First-principles data

Hf3Rh2Co in P4/mmm, tetragonal by PBEsol+DMFT => largest persistent d-electron local moment in the paramagnet 0.358 Bohr magnetons, max. instantaneous d moment 1.448 Bohr magnetons
Zr6NbAu in C2/m, monoclinic, point defect Ga_{Au}, sublattice concentration 1/4 by DFT-PBEsol => electronic density of states near the Fermi level (within about 0.4 eV) 1.196 states/eV per atom
Pb3SnS4 in C2/m, monoclinic, (010) face, 8.3 Å thick by DFT-HSE06 => theoretical minimum direct energy gap 1.855 eV
MgLaCu2Si2 in C2/m, monoclinic, neutral point defect Va_{La}, 24-atom cell, μ_i = μ_i(pure element) by DFT-HSE06 (remark: doubtful: it includes the strain energy of another functional's geometry) => energy of formation 5.00 eV
LaCu2Sb2S2O4 in Fmmm, orthorhombic, point defect Mn_{Cu}, sublattice concentration 1/6 by r2SCAN+rVV10 => lattice constant a 5.420 Å, b-axis lattice constant 5.422 Å, c-axis lattice parameter 23.78 Å, average distance from the dopant site to its 4 nearest neighbors 2.339 Å, lattice volume change on a per-atom basis 0.810 %
ordered MgIn0.5Ga0.5 in P4/mmm, tetragonal, neutral point defect In_{Mg}, 32-atom supercell by HISS => electronic density of states near the Fermi level (within about 0.4 eV) 0.314 states/eV per atom
Zr2Ga in P63/mmc, (10-10) surface, 4.2 Å film by DFT-HSE06 => electronic density of states near the Fermi level (within about 0.2 eV) 1.218 states/eV per atom
Sc6Ru5Co in Immm, orthorhombic, (001) face, 6.7 Å thick by HISS => electronic density of states near the Fermi level (within about 0.2 eV) 0.707 states/eV per atom
Hf2TiN in Immm, orthorhombic, (010) face, 4.1 Å thick by r2SCAN+SOC => surface energy γ 1.92 J/m^2
Zr3Fe in P4/mmm by EAM (force field) (remark: without LO-TO splitting) => top zone-centre optical mode 227 1/cm
Sr3Pd4Bi2Sb2 in P-3m1, Sn substituting for Sb, 25% Sn by optB88-vdW => electronic density of states near the Fermi level (within about 0.4 eV) 0.448 states/eV per atom
Hf4Ti4Al15Ga in Imm2, close pair by DFT-r2SCAN => electronic density of states near the Fermi level (within about 0.4 eV) 0.368 states/eV per atom, pair interaction energy (negative = attractive) 0.038 eV
CsRbCa2H6 in Fm-3m by DFT-r2SCAN => orientationally averaged effective hole mass (harmonic average) 1.144 m0, Voigt–Reuss–Hill shear modulus 20.78 GPa, Young's modulus (Voigt–Reuss–Hill average) 48.97 GPa, mixing enthalpy with respect to Pm-3m RbCaH3 and Pm-3m CsCaH3 1.292 meV per atom, Hill-averaged Poisson ratio 0.178, polycrystalline longitudinal sound velocity 4.467 km/s
Sc2CuGa3 in P3m1, trigonal by DFT-r2SCAN => electronic density of states near the Fermi level (within about 0.2 eV) 0.196 states/eV per atom
Pd4Au4Ag in I4/mmm, tetragonal, (100) face, 8.4 Å thick by DFT-HSE06 => vacuum work function 5.18 eV
LuNi in Pnma, orthorhombic, (010) face, 6.0 Å thick by DFT-HSE06 => electronic density of states near the Fermi level (within about 0.2 eV) 0.369 states/eV per atom
orthorhombic perovskite yttrium scandate, point defect Hf_{Y}, sublattice concentration 1/8 by AM05 => net spin magnetisation per cell 1 Bohr magnetons, max. atomic spin moment m_s 0.299 Bohr magnetons
KHg2AlS4 in I222, orthorhombic by DFT-PBEsol => transverse wave speed c_T in a polycrystalline solid 1.579 km/s, Debye temperature from elastic constants 178.7 K
rhombohedral LaAlO3 in R-3c, P substituting for Al, 25% P by DFT-HSE06 => theoretical largest gap near E_F 3.755 eV, theoretical energy separation between the highest filled and lowest empty states 3.755 eV [observed: undoped LaAlO3 (R-3c): band gap 5.6 eV (single crystal, optical measurement)]
ordered InAs0.5Sb0.5 in I-42d, tetragonal, (110) face, 6.7 Å thick by MS-B86bl => electron affinity (EA) 4.29 eV
Ag2CuSiS4 in I-4, Al substituting for Si, 1 in 4 by DFT-HSE06 => electronic density of states near the Fermi level (within about 0.4 eV) 0.522 states/eV per atom
GdPdIn in P-62m, hexagonal, (10-10) face, 19.7 Å thick by DFT-PBEsol => theoretical energy band gap 0.00 eV
Ba7BiSb2O2 in I4/mmm, tetragonal, neutral point defect Va_{Ba} (site 2 of 3), 24-atom cell, μ_i = μ_i(pure element) by PET-OMat-S (machine-learned potential) => energy of formation 1.35 eV
Pb3Zn2S5 in C2/m, monoclinic, (010) face, 6.1 Å thick by DFT-HSE06 => theoretical minimum direct energy gap 1.466 eV